Calculated properties

| crystal | symmetry | system | method | calculated band gap [eV] | observed |
|---|---|---|---|---|---|
| W3Mo2 | C2/m | (001) surface, 14.9 Å film | rev-vdW-DF2 | 0.0 | - |
| rhombohedral Bi2Se3 | R-3m | sheet, 2 layers | r²SCAN+D3(BJ) | 0.8 | Bi2Se3 (tetradymite-type layered, R-3m): optical gap = 0.63 eV (few layers, film, 3 layers, optical absorption) |